Calculated properties

Formula & Space group & System & Method & Remark & Ionization energy [eV] & expt. \\
\hline
PbSiGe2 (11-20) surface & R3m & d_slab = 4.2 Å & PBE & - & 4.55 & - \\
ordered In0.5Ga0.5Se & P-3m1 & ultrathin sheet, 1 layer thick & PBE+D3(BJ) & doubtful & 6.04 & - \\
scandium zinc indium oxide ScZnInO4 & R3m & (11-20) surface, d_slab = 6.8 Å & PBEsol & - & 5.49 & - \\
4H-Ge (10-10) surface & - & 13.9 Å layer with hydrogen surface passivation & HSE06 & - & 4.58 & - \\
phenacite-type Ge3N4 (0001) surface & - & d_slab = 6.2 Å & PBE & - & 6.06 & - \\
In4NP2As & R3m & (11-20) surface, 8.1 Å film & PBEsol & - & 5.21 & - \\
AlIn2P2As (11-20) surface & P3m1 & d_slab = 6.2 Å & PBE & - & 5.33 & - \\
BiCdO2Cl & - & ultrathin sheet & PBEsol & - & 6.84 & - \\
GeS & - & ultrathin sheet & PBE & - & 5.09 & - \\
Ga3Al3As3Bi2Sb (010) surface & Cm & d_slab = 12.8 Å & PBE & - & 4.46 & - \\
wurtzite InSb (10-10) surface & - & d_slab = 16.2 Å & PBE & - & 4.51 & InSb (F-43m): ionisation energy 4.77 eV \\
gallium aluminum arsenide Ga2AlAs3 & Imm2 & (010) surface, d_slab = 6.0 Å & optB88-vdW & - & 5.40 & - \\
MgGeN2 & R-3m & (11-20) surface, 8.9 Å film & HSE06@PBE & - & 5.25 & - \\
tungsten sulfide WS2 & - & ultrathin sheet & PBE & - & 5.57 & - \\
cadmium zinc sulfide Cd2ZnS3 & C2 & (100) surface, d_slab = 18.0 Å & PBE & - & 6.02 & - \\
ordered GeS0.5Se0.5 & P2_1/m & ultrathin sheet, thickness of 2 layers & LDA & - & 5.06 & GeS0.5Se0.5 (alloy, Pnma): ionisation energy 5.6 eV (XPS) \\
CaHF & F-43m & (110) surface, 9.5 Å film & PBE+D3(BJ) & - & 4.88 & - \\
SnZnTe2 & R3m & sheet, 2 layers & HSE06@PBE & doubtful & 5.93 & - \\
BN & P-6m2 & sheet, 4 layers & r2SCAN+rVV10 & doubtful & 6.11 & - \\
HfSiC2 & R3m & (11-20) surface, 4.9 Å film & r2SCAN & - & 3.77 & - \\
Bi2Te3 & R-3m & sheet, 2 layers & HSE06@PBE & - & 5.08 & Bi2Te3 (R-3m): ionisation energy 5.3 eV (photoemission threshold) \\
ordered In0.5Ga0.5S & P-3m1 & ultrathin sheet, thickness of 2 layers & PBE+D3(BJ) & - & 5.88 & - \\
indium arsenide InAs & - & (110) slab, around 11 angstroms thick, outermost arsenic swapped out for antimony & SCAN & - & 4.57 & - \\
SnGe4Te5 & Cm & (010) surface, 8.4 Å film & PBE & - & 4.50 & - \\